DFT results

monoclinic FeRuCo2Ni2 (space group Pm, #6) (1:1 superlattice) was studied in LDA, where its magnetization M equals 1.0 μB/atom.

A sheet of Cr2S2Se (two layers, turned 180°, S over Cr) was studied in LDA, where its magnetization M equals 0.8 μB/atom.

monoclinic Ag4CoCuSn2 (space group Pm, #6) (1:1 superlattice) was studied in LDA, where its magnetization M equals 0.0 μB/atom.

hexagonal FeNiGe (space group P63/mmc, #194) was studied in r²SCAN, where its magnetization M equals 1.0 μB/atom.

Within r²SCAN, trigonal CrFeN2 (space group P3m1, #156) is found to have a magnetization M of 1.4 μB/atom.

hcp nickel was studied in GGA-PBEsol (remark: doubtful), where its magnetization M equals 0.6 μB/atom. Experiment gives Ni (Fm-3m) a saturation moment per atom of 0.606 μB (extrapolated to 0 K).

Gd2LaYO6 (space group P3m1) (1 + 1 superlattice) was studied in GGA-PBE, where its magnetization M equals 1.4 μB/atom.

Within r²SCAN, hexagonal MnCoSi (space group P63/mmc, #194) is found to have a magnetization M of 1.1 μB/atom.

Within GGA-PBE, monoclinic CoPdPtNi2 (space group Pc, #7) (2:2 superlattice) is found to have a magnetization M of 0.7 μB/atom.

tetragonal PrSbTe (space group P4/nmm, #129) was studied in GGA-PBE, where its magnetization M equals 0.6 μB/atom.

tetragonal Ti2CuRuNi2Al2 (space group P4mm, #99) (1:1 superlattice) was studied in WC, where its magnetization M equals 0.0 μB/atom.

tetragonal TiVCo4Sn2 (space group P4/nmm, #129) (2:2 superlattice) was studied in LDA (VWN), where its magnetization M equals 0.5 μB/atom.

monoclinic CeYCu2Zn2P4 (space group Pm, #6) (1:1 superlattice) was studied in r²SCAN, where its magnetization M equals 0.1 μB/atom.

Within HSE06, trigonal CdNiO2 (space group P3m1, #156) is found to have a magnetization M of 0.5 μB/atom.

Within GGA-PBEsol, monoclinic MnCoAs4 (space group P2/m, #10) is found to have a magnetization M of 0.1 μB/atom.

monoclinic Ti4CoNiCu2 (space group P21/m, #11) (2:2 superlattice) was studied in GGA-PBEsol, where its magnetization M equals 0.1 μB/atom.

Within SCAN, trigonal CoPtNi (space group P3m1, #156) is found to have a magnetization M of 0.9 μB/atom.

Within GGA-PBE, orthorhombic CoNiCu (space group Imm2, #44) is found to have a magnetization M of 0.8 μB/atom.

MnFe3Ni3Co (space group Amm2) (1 + 1 superlattice) was studied in GGA-PBEsol, where its magnetization M equals 1.9 μB/atom.

WVO4 (space group Pnc2) was studied in GGA-PBEsol, where its magnetization M equals 0.3 μB/atom.

Within RPBE, tetragonal MnCrRhCo (space group P4/nmm, #129) (1:1 superlattice) is found to have a magnetization M of 1.8 μB/atom.

Within GGA-PBE, tetragonal FeMo (space group P4/nmm, #129) (2:2 superlattice) (remark: not the ground state) is found to have a magnetization M of 1.1 μB/atom.

Within GGA-PBEsol, trigonal Hf2Zr2NbVN6 (space group P3m1, #156) (1:1 superlattice) (remark: not the ground state) is found to have a magnetization M of 0.0 μB/atom.

Within GGA-PBEsol, orthorhombic MnFeW2Si4 (space group Pmc21, #26) (2:2 superlattice) is found to have a magnetization M of 0.2 μB/atom.

orthorhombic FeCoPtNi (space group Pmmm, #47) was studied in GGA-PBE, where its magnetization M equals 1.4 μB/atom. Experimentally, Fe0.25Co0.25Ni0.25Pt0.25 (alloy, Fm-3m) has a saturation moment per atom of 1.464 μB (magnetization isotherm at 50 K).

Within LDA, monoclinic VSnSe2S2 (space group P2/m, #10) (2:2 superlattice) is found to have a magnetization M of 0.1 μB/atom.

VSnS4 (space group P-3m1) was studied in r2SCAN+rVV10, where its magnetization M equals 0.2 μB/atom.

Within LDA, tetragonal FePdNiPt (space group P4/mmm, #123) (2:2 superlattice) is found to have a magnetization M of 1.1 μB/atom.

tetragonal CoCu (space group P4/nmm, #129) (2:2 superlattice) was studied in GGA-PBE, where its magnetization M equals 0.8 μB/atom.

tetragonal TiGaAl2Sb4 (space group P-4m2, #115) was studied in rVV10, where its magnetization M equals 0.1 μB/atom.

orthorhombic HfCoNi (space group Imma, #74) (1:1 superlattice) was studied in r²SCAN, where its magnetization M equals 0.3 μB/atom.

Within GGA-PBE, AlInMnNi (space group P4mm) (3 + 3 superlattice) is found to have a magnetization M of 0.7 μB/atom.